Calculated properties

When NaGaSeTe in R3m, #160 (on the lattice of InGaSeTe) is calculated with LDA, the DOS within ~0.2 eV of EF is 0.703 states/eV per atom and the average Fermi velocity is 2.425 10⁵ m/s. When Ag3Cu3Sn2 in Pmm2, #25 is calculated with PBE+D3, the DOS within ~0.2 eV of EF is 0.268 states/eV per atom. We ran rev-vdW-DF2 on GaBNSb in Pmm2 (on the lattice of AlBNSb) and found that its DOS within ~0.2 eV of EF is 0.270 states/eV per atom. We ran LAK on HfTiGe2 in Pmma, #51 (+1.5% biaxial strain in the (001) plane, other dimensions held) and found that its DOS within ~0.2 eV of EF is 0.453 states/eV per atom. When NaLaAg2Zn2 in Cm, #8 is calculated with PBE, the DOS within ~0.2 eV of EF is 0.621 states/eV per atom. We ran revPBE on HfTiAg in I4mm, #107 and found that its DOS within ~0.2 eV of EF is 0.491 states/eV per atom and its average Fermi velocity is 4.062 10⁵ m/s. When BiVSe4 in Cm, #8 is calculated with LDA, the DOS within ~0.2 eV of EF is 0.456 states/eV per atom. We ran PBE on TiTaSiGe in Pmmn, #59 (-1.2% biaxial strain in the (100) plane) and found that its DOS within ~0.2 eV of EF is 0.478 states/eV per atom, its ΔE vs. the undeformed cell is 3.274 meV atom⁻¹ and its half-trace of the in-plane stress tensor (compression negative) is -2.592 GPa. When Sr2Hg4CdIn in R-3m (+1.6% uniaxial strain along [1-100], other dimensions held) is calculated with vdW-DF-cx, the DOS within ~0.2 eV of EF is 0.408 states/eV per atom, the ΔE vs. the undeformed cell is 1.553 meV atom⁻¹ and the uniaxial stress (tension positive) is 1.063 GPa. When MgLi2 in Fd-3m is calculated with PBEsol, the DOS within ~0.2 eV of EF is 0.522 states/eV per atom. We ran PBE on Hf4TiCN4 in R3m, #160 (-1.5% biaxial strain in the (10-10) plane) and found that its DOS within ~0.2 eV of EF is 0.289 states/eV per atom, its ΔE vs. the undeformed cell is 8.430 meV atom⁻¹ and its half-trace of the in-plane stress tensor (compression negative) is -7.979 GPa. We ran LDA (VWN) on Ti2HfCN2 in Imm2 and found that its DOS within ~0.2 eV of EF is 0.363 states/eV per atom. When SnGe in Pmna, #53 (+1% biaxial strain in the (001) plane) is calculated with rSCAN, the DOS within ~0.2 eV of EF is 0.068 states/eV per atom, the ΔE vs. the undeformed cell is 1.610 meV atom⁻¹ and the half-trace of the in-plane stress tensor (compression negative) is 0.884 GPa. When HfNbC2 in R-3m, #166 is calculated with PBEsol, the DOS within ~0.2 eV of EF is 0.315 states/eV per atom and the average Fermi velocity is 6.393 10⁵ m/s. When TaN in P63/mmc, #194 is calculated with r2SCAN+rVV10, the DOS within ~0.2 eV of EF is 0.243 states/eV per atom and the average Fermi velocity is 5.007 10⁵ m/s. We ran GFN1-xTB (tight binding) on SnGe7Si2 in R3m (+2.25% biaxial strain in the (0001) plane, other dimensions held) and found that its DOS within ~0.2 eV of EF is 0.051 states/eV per atom, its ΔE vs. the undeformed cell is 10.96 meV atom⁻¹ and its half-trace of the in-plane stress tensor (compression negative) is 2.980 GPa. When Co2Si in P63/mmc, #194 (at 6 GPa) is calculated with r2SCAN, the DOS within ~0.2 eV of EF is 0.723 states/eV per atom. We ran PBE on Al2Sn in I4/mmm, #139 (remark: doubtful) and found that its DOS within ~0.2 eV of EF is 0.432 states/eV per atom and its average Fermi velocity is 12.37 10⁵ m/s. We ran r2SCAN+rVV10 on MoReS4 in P-6m2 (at 1 GPa) and found that its DOS within ~0.2 eV of EF is 0.523 states/eV per atom. When cubic Pt3Al (+1.6% biaxial strain in the (001) plane) is calculated with r2SCAN+rVV10, the DOS within ~0.2 eV of EF is 0.664 states/eV per atom and the average Fermi velocity is 3.904 10⁵ m/s. When β-LiAl in Fd-3m, #227 (-2% biaxial strain in the (111) plane) is calculated with PBE, the DOS within ~0.2 eV of EF is 0.171 states/eV per atom, the average Fermi velocity is 5.586 10⁵ m/s, the ΔE vs. the undeformed cell is 5.401 meV atom⁻¹ and the half-trace of the in-plane stress tensor (compression negative) is -2.882 GPa. When Hf3N2 in R3m, #160 is calculated with PBE, the DOS within ~0.2 eV of EF is 0.596 states/eV per atom. When WP in P-6m2 (+2% uniaxial strain along [11-20]) is calculated with rVV10, the DOS within ~0.2 eV of EF is 0.438 states/eV per atom, the average Fermi velocity is 6.088 10⁵ m/s, the ΔE vs. the undeformed cell is 4.761 meV atom⁻¹ and the uniaxial stress (tension positive) is 5.077 GPa. When WC-type ZrTe is calculated with optB86b-vdW (remark: doubtful), the DOS within ~0.2 eV of EF is 0.138 states/eV per atom. When AuPAsI in Pmm2 is calculated with RPBE, the DOS within ~0.2 eV of EF is 0.461 states/eV per atom and the average Fermi velocity is 7.340 10⁵ m/s. When Sn2PbSi in R3m, #160 (on the lattice of Sn2GeSi) is calculated with LDA, the DOS within ~0.2 eV of EF is 0.144 states/eV per atom. We ran vdW-DF-C09 on CsCl-type LiAg (+2% uniaxial strain along [110], other dimensions held) and found that its DOS within ~0.2 eV of EF is 0.289 states/eV per atom, its ΔE vs. the undeformed cell is 2.006 meV atom⁻¹ and its uniaxial stress (tension positive) is 1.981 GPa. When LaLuNi2O6 in Imm2, #44 (spins alternating (110) planes) is calculated with SCAN, the DOS within ~0.2 eV of EF is 0.440 states/eV per atom and the maximum spin magnetic moment on a single atom is 0.610 Bohr magnetons. When LuScMn2O6 in P-3m1, #164 is calculated with PBE, the DOS within ~0.2 eV of EF is 0.130 states/eV per atom, the spin polarisation in the vicinity of the Fermi level is -23.02 % and the maximum spin magnetic moment on a single atom is 3.462 Bohr magnetons. Experiment gives unstrained CrSe (P63/mmc) an ordered moment of 2.9 μB (powder, for Cr, in the basal plane, neutron diffraction). We ran PBE on NiAs-type CrSe (+5.4% shear strain between [1-100] and [0001]) (remark: not the ground state) and found that its DOS within ~0.2 eV of EF is 0.593 states/eV per atom, its spin polarisation in the vicinity of the Fermi level is 38.21 %, its maximum spin magnetic moment on a single atom is 3.561 Bohr magnetons, its ΔE vs. the undeformed cell is 5.535 meV atom⁻¹ and its τ is 1.665 GPa. We ran PBEsol on NdPd2Si2 in I4/mmm (+1.6% biaxial strain in the (001) plane) (remark: doubtful: the run may have ended in a false, metastable or unconverged electronic or spin state) and found that its DOS within ~0.2 eV of EF is 1.980 states/eV per atom, its spin polarisation in the vicinity of the Fermi level is 70.23 %, its maximum spin magnetic moment on a single atom is 3.015 Bohr magnetons and its ΔE vs. the undeformed cell is 15.95 meV atom⁻¹. When MnCrTi2 in Fm-3m, #225 is calculated with LDA, the DOS within ~0.2 eV of EF is 1.591 states/eV per atom, the average Fermi velocity is 3.398 10⁵ m/s, the G_VRH is 36.71 GPa, the Hill-averaged Young's modulus is 103.7 GPa, the elastic stiffness constant C11 is 297.6 GPa and the elastic stiffness constant C12 is 148.0 GPa.